| Compound | Space group | Case | Functional | Theoretical E_gap [eV] | observed |
|---|---|---|---|---|---|
| monoclinic Cl2Co3IN | Pm | - | r²SCAN+rVV10 | 0.00 | - |
| hexagonal Al2GaN3 | P63mc | at 12 GPa | DFT-HSE06 | 5.02 | Al2GaN3 (alloy, P63mc): band gap = 4.87 eV (film, optical transmittance and reflectance) |
| YBiV2O8 | I-4m2 | - | DFT (LDA) | 2.64 | Bi0.5Y0.5VO4 (alloy, I41/amd): band gap = 2.7 eV (diffuse reflectance onset) |
| tetragonal GaHf2Nb2 | I4/mmm | - | DFT-HSE06 | 0.00 | - |